DFT results

- C<sub>6</sub>H<sub>6</sub>INO (space group P2<sub>1</sub>), at 1 GPa: GAM (remark: doubtful) conduction-band effective mass 4.73 m_e
- Pd6CoAl2 (space group Fmmm), -2% biaxial strain in the (001) plane: PBEsol+DMFT highest long-lived on-site d-electron moment in the paramagnetic (PM) phase 1.862 μ_B, maximum equal-time d-shell moment 1.968 μ_B
- KCuIn2Se4 (space group I-42m): MACE-MPA-0 (machine-learned potential) bulk elastic modulus 37 GPa
- Mg<sub>2</sub>AgGaTe<sub>3</sub>Se (space group Cc): PET-OMat-S (machine-learned potential) bulk elastic modulus 38 GPa
- PdCoNiAuIn<sub>6</sub> (space group Pm), -1.5% biaxial strain in the (001) plane: DFT-PBEsol atomic volume 18.7 Å³ per atom
- Tl2PdF3Br (space group Amm2), +2.25% shear strain between [001] and [100]: DFT-HSE06 calculated minimum direct band gap 2.933 eV, strain energy 0.131 meV per atom, τ<sub>shear</sub> 0.079 GPa
- RuRh<sub>2</sub>In<sub>3</sub> (space group P4/mmm): revTPSS electronic density of states near the Fermi level (within about 0.2 eV) 0.355 states/eV per atom
- rhombohedral sulphur, +1.5% biaxial strain in the (0001) plane: rev-vdW-DF2 calculated minimum direct band gap 1.817 eV
- B1 cesium fluoride: SCAN atomic volume 27.1 Å³ per atom; vs lab value: volume = 27.11 Å³/atom (diffraction)
- SrZnF<sub>4</sub> (space group I4<sub>1</sub>/a), +1% biaxial strain in the (100) plane: CHGNet 0.3.0 (machine-learned potential) strain energy 0.498 meV per atom, mean in-plane stress (negative in compression) 0.599 GPa
- YSc<sub>2</sub>Hf<sub>3</sub>N<sub>6</sub> (space group C2/m), +2% biaxial strain in the (010) plane: DFT-r2SCAN electronic density of states near the Fermi level (within about 0.4 eV) 0.243 states/eV per atom, strain energy 14.56 meV per atom, mean in-plane stress (negative in compression) 9.738 GPa
- Au<sub>2</sub>CdSnS<sub>4</sub> (space group Pmn2<sub>1</sub>): DFT-PBEsol hole effective mass (harmonic mean over directions) 0.745 m_e